Calculated properties

Calculations on Fe2O5Tl6 (No. 8) (at the lattice parameters of K6Fe2O5) with DFT-r2SCAN yield a calculated energy gap of 0.22 eV.

With DD-r2SCANH, we obtain for BeCuGaTe3 (No. 9) a calculated energy gap of 1.55 eV.

Calculations on Cs3F2H4K3 (No. 5) with BEEF-vdW (remark: doubtful: it includes the strain energy of another functional's geometry) yield a formation energy of -1.07 eV/atom.

With DFT-PBEsol, we obtain for AgPd2Sn (No. 123) a bulk modulus B of 152 GPa.

With DFT-r2SCAN, we obtain for CoNi9Pt2 (No. 123) (at the lattice parameters of Mn2CoNi9) a density of states within about 0.4 eV of the Fermi energy of 1.091 states/eV per atom, an electron spin polarization in an energy window around EF of -70.11 % and a largest single-site spin moment (m_max) of 2.013 μ_B.

With DFT (LDA), we obtain for CrPt (No. 123) a net magnetic moment μ of 0.00 μ_B/atom.

Calculations on Hf2CN4 (P-3m1) (+3% biaxial strain in the (0001) plane, other dimensions held) with DFT (LDA) yield an average electron effective mass of 1.04 mₑ.

Calculations on CFe2SnW (No. 123) ((001) biaxial strain, ε = +2%) with BLYP yield a net magnetic moment μ of 0.74 μ_B/atom.

With DFT-r2SCAN, we obtain for AsGaInP (No. 25) a hole effective mass mh* harmonically averaged over directions of 0.136 mₑ.

Calculations on CdHg3S4 (No. 7) with DFT-HSE06 yield an energy relative to the ordered I-42m structure of -0.274 meV per atom.

With DFT-HSE06, we obtain for hafnium oxide (No. 60) (+1.5% uniaxial deformation along [001]) (remark: doubtful: two programs disagree under PBEsol) a hole effective mass mh* harmonically averaged over directions of 1.562 mₑ.

Calculations on α-cristobalite germanium dioxide (-2% uniaxial deformation along [100]) with DFT-r2SCAN yield a volume of 14.5 Å^3/atom. As measured, unstrained GeO2 (P42/mnm) has a volume of 9.22 Å³/atom (diffraction).

Calculations on SnSiO4 (Cmmm) with RPA@r2SCAN yield a formation energy of -2.30 eV/atom.

With r2SCAN+D3(BJ)-ATM, we obtain for trititanium aluminide (No. 194) ((11-20) biaxial strain, ε = +0.5%) a volume of 16.4 Å^3/atom. In experiments on unstrained Ti3Al (P63/mmc), the volume is 16.72 Å³/atom (300 K, diffraction).

With PET-OMat-S (machine-learned potential), we obtain for CoFe9Mn2 (No. 187) a formation energy of 0.05 eV/atom.

Calculations on Ga5N3As2 (R3m) (on the lattice of Ga5N3P2) with DFT-PBEsol yield a density of states within about 0.2 eV of the Fermi energy of 0.116 states/eV per atom.